Computed values

## W4HfO12 (I4/mmm)
r2SCAN+U results
theoretical electronic band gap: 0.45 eV

## Cu8PtB7C32N32 (P-42m)
r2SCAN results
theoretical electronic band gap: 0.00 eV

## CaB2O4 (P21/c)
HSE06 results
theoretical electronic band gap: 8.49 eV

## Nb12InBi3O36 (Cm)
r2SCANh results
theoretical electronic band gap: 3.47 eV

## Li2In2GeSe6 (Cc)
HSE06 results
theoretical electronic band gap: 2.19 eV
experiment: band gap = 2.3 eV (powder)

## calcite-type ScBO3
r2SCAN+U results
theoretical electronic band gap: 4.80 eV

## Zn2OSe (I-42d)
r2SCANh results
theoretical electronic band gap: 1.81 eV

## YS2 (C2/m)
HSE06 results
theoretical electronic band gap: 2.87 eV

## InHg2AgTe4 (I-42m)
HSE06+D3 results
theoretical electronic band gap: 0.58 eV

## ZrGe2O6 (P-31m)
DD-r2SCANH with spin-orbit coupling results
theoretical electronic band gap: 6.34 eV

## Ga2PbO4 (Ama2)
HSE06 results
theoretical electronic band gap: 4.84 eV

## ferroelectric orthorhombic ZrO2
DD-r2SCANH with spin-orbit coupling results
theoretical electronic band gap: 6.15 eV
experiment: ZrO2 (phase not stated): band gap = 5.8 eV